DFT results

Q: What does HSEsol give for a 2D sheet of germanium(II) sulfide (+0.5% biaxial strain in its plane)?
A: The electron affinity χ is 3.20 eV.

Q: What does vdW-DF-C09 give for Y2Al5BN8 [P3m1, No. 156] (at 3 GPa)?
A: The hole effective mass mh* harmonically averaged over directions is 0.849 m0.

Q: What does LDA give for Pb2InNbO6 [Amm2]?
A: The calculated electronic band gap is 2.55 eV.

Task: estimate the LDA result for zinc tin nitride [R3m, No. 160].
Answer: formation energy per atom -0.12 eV atom⁻¹

Task: estimate the PBEsol result for Nb3CN2 [Immm, No. 71].
Answer: N(E) within ~0.4 eV of EF 0.434 states/eV per atom

Q: What does PBEsol give for cubic perovskite barium ruthenium trioxide [Pm-3m, No. 221] (remark: doubtful)?
A: The average volume per atom is 12.5 A^3/atom.
In the lab, BaRuO3 (R-3m) shows a volume of 13.78 Å³/atom (diffraction).

Q: What does WC give for FeMg3S8 [R-3] (remark: doubtful: the gap is so narrow that the bands may be inverted)?
A: The effective mass of electrons is 1.45 m0.

Q: What does PBE+D3(BJ) give for Ga2SbBr [Cm, No. 8]?
A: The average volume per atom is 28.4 A^3/atom.

Task: estimate the LDA result for InGaS2 [P-6m2] (+4.5% biaxial strain in the (0001) plane).
Answer: average volume per atom 24.1 A^3/atom

Task: estimate the PBE result for Ge2Bi2Te5 [Cm, No. 8] (remark: doubtful: the gap is so narrow that the bands may be inverted).
Answer: effective mass of electrons 0.10 m0

Task: estimate the PBEsol result for Mg4TiSnO8 [P2/m, No. 10] (remark: without LO-TO splitting).
Answer: maximum zone-center phonon frequency (no LO-TO splitting) 698 1/cm

Task: estimate the PBEsol result for VHfCN [R3m, No. 160] (+2% uniaxial strain along [1-100]).
Answer: average lateral strain -0.460 %